DFT results

ordered Hf0.5Zr0.5O2 in I-4m2, no. 119, under biaxial strain of -0.75% in the (001) plane by PBEsol → minimum optical phonon frequency ω_min at the Γ point (imaginary modes negative) 120.6 cm^-1, average lattice thermal conductivity at room temperature 11.69 W/m-K, lattice thermal conductivity perpendicular to the c axis at room temperature 14.66 W/m-K, c-axis phonon thermal conductivity κ_ph at room temperature 5.739 W/m-K, average lattice thermal conductivity of the isotopically pure crystal at room temperature 11.76 W/m-K
Pt2MgYSb2 in P-4m2, no. 115 by LDA (VWN) → mean density of states in a window of roughly ±0.4 eV centred on E_F 0.336 states/eV per atom
Co2LaGe2 in I4/mmm, no. 139 by r2SCAN → mean atomic volume 17.0 Å^3/atom
Ir3YB2 in P6/mmm, no. 191 by RPA@r²SCAN (remark: doubtful: it includes the strain energy of another functional's geometry) → enthalpy of formation -0.70 eV per atom
AlCuAu2 in P4/mmm, no. 123 by PET-OMAD-S (machine-learned potential) → bulk modulus 141 GPa
Pd3Pt2 in I4/mmm, no. 139, under biaxial strain of +1.5% in the (110) plane by r²SCAN-L → mean density of states in a window of roughly ±0.2 eV centred on E_F 2.015 states/eV per atom, energy difference ΔE with respect to the unstrained lattice 2.833 meV per atom, average in-plane normal stress (+ tensile, − compressive) 1.880 GPa
AlBP2 in P3m1, no. 156, uniaxially strained by -2% along [11-20] by PBEsol → mean atomic volume 15.5 Å^3/atom
ordered Cd0.25Zn0.75Se0.5Te0.5 in Pm, no. 6 by DD-r²SCANH → calculated energy band gap 1.80 eV
Hf4Al3 in P6/mmm by PET-OMat-S (machine-learned potential) → enthalpy of formation -0.36 eV per atom
PdBaGe3 in Fmm2, no. 42 by PBEsol → mean atomic volume 21.1 Å^3/atom
Pb2AlTaO6 in Fm-3m, -3% biaxial strain in the (001) plane by r2SCAN → calculated E_g (direct) 2.909 eV
Ba4Zr3PbO12 in Im-3m, -0.8% uniaxial strain along [111] by SevenNet-l3i5 (machine-learned potential) → mean atomic volume 15.5 Å^3/atom
ZrHf2CN2 in P3m1, no. 156, uniaxially strained by +3% along [11-20] by SevenNet-l3i5 (machine-learned potential) → energy difference ΔE with respect to the unstrained lattice 10.81 meV per atom, uniaxial stress (tension positive) 9.411 GPa
ordered K0.4Li0.6I in C2/m, no. 12 by LDA (remark: without LO-TO splitting) → maximum zone-center phonon frequency (no LO-TO splitting) 347 cm^-1
RhYLiSb in F-43m, no. 216 by PET-MAD-S 1.6 (machine-learned potential) → arithmetic mean of the Voigt and Reuss shear moduli 37.33 GPa, aggregate Young's modulus Y (VRH) 99.10 GPa, C11 127.3 GPa, C12 79.82 GPa, C44 50.56 GPa, isotropic Poisson ratio (VRH) 0.327
ordered Mg0.25Cd0.75Se0.25Te0.75 in Pm, no. 6 by r2SCAN → minimum optical phonon frequency ω_min at the Γ point (imaginary modes negative) 29.40 cm^-1
CaNiN in P42/mmc by PBEsol+DMFT → largest screened d-shell local moment in the paramagnetic phase 0.179 μ_B, largest instantaneous d-electron local moment 1.028 μ_B, quasiparticle mass enhancement 1.519
SnCoNb half-Heusler by HSE06 → mean atomic volume 17.0 Å^3/atom [expt.: volume = 17.57 Å³/atom (diffraction)]
cooperite (PtS), +1.5% [110]/[001] shear strain by BEEF-vdW → calculated E_g (direct) 0.303 eV [expt.: PtS (tetragonal, B17, P42/mmc): band gap = 0.64 eV (polycrystal, thermal gap, p-type)]
BaCa3Se4 in P4/mmm by PET-MAD-S 1.6 (machine-learned potential) → enthalpy of formation -2.28 eV per atom
Mg2CdHgSe4 in Pm, +1.5% biaxial strain in the (100) plane by PBEsol → energy difference ΔE with respect to the unstrained lattice 2.218 meV per atom, average in-plane normal stress (+ tensile, − compressive) 0.830 GPa
Zn12Mn in Im-3, no. 204 by SevenNet-l3i5 (machine-learned potential) → enthalpy of formation 0.01 eV per atom
Cd2K2OSe2 in C2/m, no. 12 by vdW-DF-cx → calculated energy band gap 1.35 eV
SnCu2Sb in R-3m, no. 166 by PBEsol → minimum optical phonon frequency ω_min at the Γ point (imaginary modes negative) 99.09 cm^-1
InNbTi2 in Fm-3m, no. 225 by PBEsol → intrinsic resistivity at 300 K 26.0 uOhm cm
RhFe2Mo in I4/mmm, no. 139 by r2SCAN (remark: doubtful) → mean density of states in a window of roughly ±0.2 eV centred on E_F 0.887 states/eV per atom, average Fermi velocity 3.639 10⁵ m/s, spin polarization near the Fermi level -46.78 %, arithmetic mean of the Voigt and Reuss shear moduli 63.79 GPa, aggregate Young's modulus Y (VRH) 173.3 GPa, C11 247.4 GPa
LuAu2GaS4 in I-4 by PBEsol → electron effective mass m* 0.19 m_0
Ir2TiMg in Fm-3m, no. 225 by r2SCAN → bulk modulus 217 GPa
SnAuPd4 in C2/m, no. 12, uniaxially strained by +0.75% along [001] by r2SCAN → minimum optical phonon frequency ω_min at the Γ point (imaginary modes negative) 93.65 cm^-1
ReB2 in R-3m, no. 166 by PBEsol → minimum optical phonon frequency ω_min at the Γ point (imaginary modes negative) 89.40 cm^-1
CdI2-type NiO2, +1.5% strain along [1-100], no Poisson relaxation by optPBE-vdW → energy difference ΔE with respect to the unstrained lattice 2.051 meV per atom, uniaxial stress (tension positive) 4.695 GPa
SnSr2I6 in C2/m, no. 12, (001) in-plane biaxial strain of +3%, no out-of-plane cell relaxation by PET-OMat-S+D3(BJ) (machine-learned potential) → minimum optical phonon frequency ω_min at the Γ point (imaginary modes negative) 18.53 cm^-1